Computed values

Crystal; Space group; System; Method; Remark; top zone-centre optical mode [cm-1]; expt.
In3RhIr2Zr3; P-62m; -; PET-MAD-S 1.6 (machine-learned potential); without LO-TO splitting; 227; -
Ga2In3PAs4; Cm; -; PET-OMAD-S (machine-learned potential); without LO-TO splitting; 333; -
vacancy-ordered double perovskite cesium chloroplatinate; -; uniaxially strained by +0.8% along [110]; PBEsol; without LO-TO splitting; 334; unstrained Cs2PtCl6 (Fm-3m): highest zone-centre phonon 335 cm⁻¹ (powder, Raman)
C20H18; C2; at 1.5 GPa; r2SCAN+D3(BJ); without LO-TO splitting; 3203; -
Sc2MoS; R-3m; -; MACE-MPA-0 (machine-learned potential); without LO-TO splitting; 266; -
AlPtPdHf; F-43m; -; MACE-MPA-0 (machine-learned potential); without LO-TO splitting; 228; -
Fe3Ta2Hf; P4/mmm; -; PBEsol; without LO-TO splitting; 212; -
PdCoTi6; Pm-3; -; LDA; without LO-TO splitting; 304; -
La2OsCuSi4; Amm2; -; SevenNet-0 (machine-learned potential); without LO-TO splitting; 309; -
Al4Ni2CuIr; R-3m; -; PET-OMat-S (machine-learned potential); without LO-TO splitting; 333; -
Mo2Ta; Fd-3m; -; MACE-MPA-0 (machine-learned potential); without LO-TO splitting; 220; -
Ni3AuAl2; P6/mmm; -; PET-OMat-S (machine-learned potential); without LO-TO splitting; 370; -
TiNb3Co7Al; R3m; -; PET-OMat-S (machine-learned potential); without LO-TO splitting; 447; -
TlIrNbLi; F-43m; -; WC; without LO-TO splitting; 382; -
K2ZrCu2S4; C2/m; -; PET-OMat-S (machine-learned potential); without LO-TO splitting; 318; -
Hg2Cd5S6Se; R3m; -; Stillinger-Weber (force field); without LO-TO splitting; 378; -